When tetragonal Nb2CN (P4/nmm, no. 129) (-1.6% uniaxial deformation along [001]) is calculated with DFT (r2SCAN), the lattice constant a is 3.147 angstrom, the c-axis lattice parameter is 8.792 angstrom, the volumetric mass density is 8.081 g/cm3, the mean nearest-neighbour distance is 2.184 angstrom, the shortest N–neighbor distance in the first coordination shell is 2.217 angstrom and the distance from N to its farthest first-shell neighbor is 2.225 angstrom.
When cubic Cs2LiTiF6 (cesium lithium titanium fluoride) (Fm-3m, no. 225) (3 GPa) is calculated with DFT-PBEsol, the lattice constant a is 8.358 angstrom, the volumetric mass density is 4.945 g/cm3, the mean nearest-neighbour distance is 2.202 angstrom and the mean Li-site bond distance (CN = 6) is 2.191 angstrom.
When TaNb3Co8 (R3m) (-1.5% biaxial strain in the (0001) plane) is calculated with DFT-PBEsol, the lattice constant a is 4.628 angstrom, the c-axis lattice parameter is 23.27 angstrom, the volumetric mass density is 10.75 g/cm3, the mean nearest-neighbour distance is 2.450 angstrom, the shortest Nb–neighbor distance in the first coordination shell is 2.711 angstrom and the distance from Nb to its farthest first-shell neighbor is 2.891 angstrom.
When rhombohedral ScBi2FeO6 (scandium bismuth iron oxide) (R3, no. 146) (biaxial ε_∥ = -0.5%, (0001) plane) is calculated with DFT-PBEsol, the lattice constant a is 5.615 angstrom, the c-axis lattice parameter is 14.13 angstrom, the volumetric mass density is 7.935 g/cm3, the mean nearest-neighbour distance is 2.057 angstrom, the shortest O–neighbor distance in the first coordination shell is 1.951 angstrom and the distance from O to its farthest first-shell neighbor is 2.470 angstrom.
We ran DFT-PBEsol on trigonal intermetallic Mn3Co6Ga2Sn (P-3m1, no. 164) and found that its lattice constant a is 4.044 angstrom, its c-axis lattice parameter is 9.944 angstrom, its volumetric mass density is 9.157 g/cm3, its mean nearest-neighbour distance is 2.428 angstrom, its shortest Mn–neighbor distance in the first coordination shell is 2.409 angstrom and its distance from Mn to its farthest first-shell neighbor is 2.911 angstrom.
We ran DFT-PBEsol on monoclinic Cu2ZnSnSSe3 (Cm, no. 8) (biaxial ε_∥ = +3%, (001) plane) and found that its lattice constant a is 8.115 angstrom, its lattice parameter b is 8.169 angstrom, its c-axis lattice parameter is 6.730 angstrom, its volumetric mass density is 5.404 g/cm3, its mean nearest-neighbour distance is 2.363 angstrom and its shortest Sn–neighbor distance in the first coordination shell is 2.494 angstrom.
When trigonal K2PtC2 (potassium platinum carbide) (P-3m1, no. 164) (+1% uniaxial deformation along [11-20]) is calculated with DFT (r2SCAN), the lattice constant a is 5.127 angstrom, the c-axis lattice parameter is 5.197 angstrom, the volumetric mass density is 4.142 g/cm3, the mean nearest-neighbour distance is 2.099 angstrom, the shortest K–neighbor distance in the first coordination shell is 2.999 angstrom and the distance from K to its farthest first-shell neighbor is 3.025 angstrom. In the lab, unstrained K2PtC2 (P-3m1) shows a = 5.094, c = 5.227 Å (4 K, neutron powder diffraction).
We ran DFT-PBEsol on Al4SbPAs2 (Pm) and found that its lattice constant a is 7.040 angstrom, its lattice parameter b is 4.063 angstrom, its c-axis lattice parameter is 7.048 angstrom, its volumetric mass density is 3.586 g/cm3, its mean nearest-neighbour distance is 2.448 angstrom and its angle between the a and c axes of the conventional cell is 109.4 degrees.